compound & symmetry & system & functional & remark & result & experiment \\
\hline
CuAl$_3$As$_2$S$_2$ & P$\bar{4}$m2, no. 115 & - & DFT-HSE06 & - & theoretical minimum vertical band gap 2.319 eV; hole effective mass (harmonic mean over directions) 0.438 m0 & - \\
Ba$_2$CPNIBr & Pm, no. 6 & - & vdW-DF-C09 & - & theoretical minimum vertical band gap 2.900 eV & - \\
Kr & P63/mmc & at 0.5 GPa & DD-RSH-CAM & - & theoretical minimum vertical band gap 12.24 eV & Kr (Fm-3m) at ambient pressure: band gap = 11.6 eV (exciton series limit in absorption and reflection) \\
In$_6$AlP$_7$ & R3m, no. 160 & - & DFT-HSE06 & - & theoretical minimum vertical band gap 1.628 eV & - \\
ZnSb2O6 & C2/m & - & M05 & - & theoretical minimum vertical band gap 3.672 eV & ZnSb2O6 (P42/mnm): band gap = 3.31 eV (single crystal, 295 K, UV-vis absorption edge) \\
BaRa$_2$Ga$_3$Si$_3$H$_3$ & R3, no. 146 & same cell size and shape as BaRa$_2$Al$_3$Si$_3$H$_3$ & DFT-PBEsol & - & theoretical minimum vertical band gap 0.766 eV & - \\
cubic double perovskite strontium aluminum niobate & - & (111) biaxial strain, ε = +0.75% & DFT-PBEsol & - & theoretical minimum vertical band gap 2.990 eV & - \\
InSeCl & Pmmn & - & DFT (LDA) & - & theoretical minimum vertical band gap 0.616 eV & - \\
KNbI5Cl & P1 & - & M05-2X & - & theoretical minimum vertical band gap 3.829 eV & - \\
BaLuLiTe$_3$ & P2$_1$/m, no. 11 & - & DFT-HSE06 & - & theoretical minimum vertical band gap 1.606 eV & - \\
yttrium(III) chloride & P6$_3$/m, no. 176 & - & LMBJ & - & theoretical minimum vertical band gap 5.059 eV & - \\
beta-krypton(II) fluoride & P4$_2$/mnm, no. 136 & at p = 2 GPa & DD-r2SCANH & - & theoretical minimum vertical band gap 7.877 eV & - \\
Be2F3I & Cm & +1% uniaxial strain along [010] & HSE06+D3 & - & theoretical minimum vertical band gap 6.072 eV; strain energy per atom 0.546 meV per atom; uniaxial normal stress (compression negative) 1.027 GPa & - \\
Pb$_5$SnS$_6$ & P2/m, no. 10 & - & DFT (LDA) & doubtful: the gap is so narrow that the bands may be crossed or inverted & theoretical minimum vertical band gap 0.062 eV & - \\
NaAg$_2$AlBr$_6$ & Fm$\bar{3}$m, no. 225 & - & PBEsol+D3(BJ) & - & theoretical minimum vertical band gap 0.883 eV & - \\
ordered Cd$_{0.5}$Zn$_{0.5}$Se$_{0.5}$Te$_{0.5}$ & Cc, no. 9 & - & DFT-HSE06 & - & theoretical minimum vertical band gap 1.808 eV & - \\